Computed values

γ′-Ni$_{3}$Al, +1% isotropic strain within the (001) plane / PBEsol / calculated density 7.683 g/cc / mean nearest-neighbor separation 2.485 Å / shortest Al–neighbor distance in the first coordination shell 2.485 Å / maximum first-shell bond length around aluminum 2.513 Å / perpendicular strain ε$_{⊥}$ along the (001) normal -1.282 %; vs experiment: unstrained Ni3Al (Pm-3m): density 7.5 g/cm³
CePd2Al3In5 in Cm, monoclinic, (100) in-plane biaxial strain of +1.5% / PET-OMat-S (machine-learned potential) / volume 22 Å^3/atom
Nb2Ni2Zn3 in C2/m, +1% uniaxial strain along [010] / SevenNet-l3i5 (machine-learned potential) / total energy per atom referenced to zero strain 0.319 meV per atom / σ$_{uniaxial}$ (tensile > 0) 0.733 GPa
NdRh6Ge4 in P-6m2, no. 187 / PBEsol / volume 15 Å^3/atom
Ag$_{2}$TlSe$_{2}$ in No. 139 / LDA / calculated VBM–CBM gap 0.0 eV
SrRh6Sn3As in P-6m2, +6.75% shear strain between [11-20] and [1-100] / r2SCAN / mean nearest-neighbor separation 2.605 Å / shortest As–neighbor distance in the first coordination shell 2.448 Å / maximum first-shell bond length around arsenic 2.580 Å
Cs$_{2}$AgSiBr$_{5}$Cl in No. 107 / PET-OMAD-S (machine-learned potential) / bulk modulus 29 GPa
Na$_{2}$GeMoN$_{4}$ in No. 82 / PBEsol (remark: without LO-TO splitting) / highest phonon wavenumber at q = 0 (without LO–TO splitting) 959 cm⁻¹
PbFCl-type NdSF / HSE06 / calculated VBM–CBM gap 2.1 eV; vs experiment: optical gap 2.6 eV (tetragonal, PbFCl type, diffuse reflectance)
MoTe$_{2}$, sheet, +3.2% in-plane biaxial strain / r2SCAN / mean nearest-neighbor separation 2.757 Å / thickness between the outermost atoms 4.023 Å / shortest Te–neighbor distance in the first coordination shell 2.706 Å / maximum first-shell bond length around tellurium 2.893 Å
GeSi5 in P2/c, +1% biaxial strain in the (001) plane / Tersoff (force field) / volume 21 Å^3/atom
WMo2O8 in C2/m / PBEsol / avg. NN distance at the W site (6 neighbors) 1.933 Å
Ti$_{3}$MoAl$_{2}$ in No. 65, -3% isotropic strain within the (100) plane / r2SCAN / volume 15 Å^3/atom
Sr$_{2}$Bi$_{2}$O$_{2}$Se$_{3}$ in No. 12, under 2 GPa / PET-OMAD-S (machine-learned potential) / volume 23 Å^3/atom; vs experiment: Sr2Bi2O2Se3 (P21/c) at ambient pressure: volume 24.33 Å³/atom (295 K, diffraction)
GeMg$_{4}$O$_{5}$ in No. 139 / r2SCAN / lattice parameter a 3.063 Å / c-axis lattice parameter 21.77 Å / calculated density 4.062 g/cc / mean nearest-neighbor separation 2.084 Å / shortest Mg–neighbor distance in the first coordination shell 2.055 Å / maximum first-shell bond length around magnesium 2.320 Å
VGaF3 in Pm-3m, +1% biaxial strain in the (001) plane / r2SCAN0 / magnetic moment 0.0 μB per atom